tungsten rhenium sulfide (WReS$_4$) (space group No. 187) was studied in GGA-PBE, where its density of states N(E) averaged over approximately E$_F$ ± 0.2 eV equals 0.625 states/eV per atom.
Within GGA-PBEsol, TeSi$_3$O$_8$ (space group No. 5) is found to have a mean atomic volume of 15.5 Å^3/atom.
Within MACE-MPA-0 (machine-learned potential), LuGaGe (space group Imma) is found to have an incompressibility of 64 GPa.
bcc Nb was studied in WC, where its mean atomic volume equals 17.6 Å^3/atom. As measured, it has a volume of 17.98 Å³/atom (diffraction).
Within RPBE, a sheet of GeS (both in-plane lattice constants changed by +1.5%) is found to have an electron affinity (EA) of 3.10 eV.
Within GGA-PBEsol, PbSO3 (space group P21/m) is found to have a formation enthalpy of -1.39 eV/atom. As measured, PbSO3 (phase not stated) has a formation enthalpy of -669.9 kJ/mol (298 K).
Within GGA-PBEsol, Sc3In2N5 (space group R-3m) (+3% biaxial strain in the (0001) plane) is found to have a theoretical band-gap energy of 1.21 eV.
niobium tungsten sulfide (NbW$_3$S$_8$) (space group No. 8) (-3% uniaxial deformation along [010]) was studied in rev-vdW-DF2, where its density of states N(E) averaged over approximately E$_F$ ± 0.4 eV equals 0.331 states/eV per atom, its E(ε) − E(0) equals 11.86 meV per atom and its uniaxial stress σ (positive in tension) equals -7.079 GPa.
CoNiAl intermetallic (space group No. 8) ((001) biaxial strain, ε = +2%) was studied in PET-OMat-S (machine-learned potential), where its mean atomic volume equals 11.8 Å^3/atom.
tantalum tungsten molybdenum selenide (TaWMo$_2$Se$_8$) (space group No. 187) ((11$\bar{2}$0) biaxial strain, ε = -0.5%) was studied in GFN1-xTB (tight binding), where its density of states N(E) averaged over approximately E$_F$ ± 0.4 eV equals 0.281 states/eV per atom.
SiO$_2$ (space group No. 152) ((0001) biaxial strain, ε = +3.6%) was studied in PET-OMAD-S (machine-learned potential), where its E(ε) − E(0) equals 8.018 meV per atom and its mean in-plane stress (negative in compression) equals 2.640 GPa.
A sheet of LaZrBr2 (+1.2% biaxial strain in its plane) was studied in GGA-PBEsol (remark: doubtful), where its WF equals 4.27 eV.
Within PET-OMat-S (machine-learned potential), TiMoC (space group P3m1) is found to have a lowest Γ-point phonon frequency excluding acoustic modes (imaginary reported as negative) of 194.0 cm-1.
Within PBEsol0, Pb4Se3Te (space group C2/m) is found to have a theoretical smallest valence-to-conduction band gap at the same k-point of 1.299 eV.
zirconium nitride (Zr$_3$N$_4$) (space group No. 220) was studied in MACE-MPA-0 (machine-learned potential), where its mean atomic volume equals 16.4 Å^3/atom.
Within GGA-PBE, TiGeO$_4$ (space group No. 65) ((100) biaxial strain, ε = -2%) is found to have a cell length a of 6.529 Å, a b lattice parameter of 6.375 Å, a cell parameter along the c axis of 2.862 Å, a ρ of 5.144 g cm⁻³, an average nearest-neighbour interatomic distance of 1.907 Å and a min. Ti–1NN distance of 1.935 Å.
YFe$_2$ intermetallic (space group No. 194) (+2.25% (0001) biaxial strain, out-of-plane dimension fixed) was studied in SevenNet-l3i5 (machine-learned potential), where its E(ε) − E(0) equals 11.07 meV per atom and its mean in-plane stress (negative in compression) equals 4.670 GPa.
Within DFT-LDA, Cd$_2$SSe (space group No. 115) is found to have a mean atomic volume of 25.3 Å^3/atom.
Al2TaVO8 (space group P2) was studied in GGA-PBEsol, where its conduction-band effective mass equals 2.86 m_0.
Within r2SCAN+rVV10, AlAg (space group Cmmm) is found to have a theoretical band-gap energy of 0.00 eV.
Zn2SSe (space group P3m1) (+2% uniaxial strain along [11-20]) was studied in DFT-LDA, where its mean atomic volume equals 20.1 Å^3/atom.
Ti (space group Fm-3m) was studied in DFT-LDA, where its density of states N(E) averaged over approximately E$_F$ ± 0.4 eV equals 1.572 states/eV per atom and its Γ-point frequency of the computational cell's topmost phonon branch equals 251.5 cm-1.
Within r2SCAN+rVV10, 1T-TaSe$_2$ is found to have a density of states N(E) averaged over approximately E$_F$ ± 0.2 eV of 0.515 states/eV per atom and an average band velocity magnitude at E$_F$ of 5.240 10⁵ m/s.
Within PET-MAD-S 1.6 (machine-learned potential), trirutile Li$_2$TiF$_6$ is found to have a lowest Γ-point phonon frequency excluding acoustic modes (imaginary reported as negative) of 69.98 cm-1.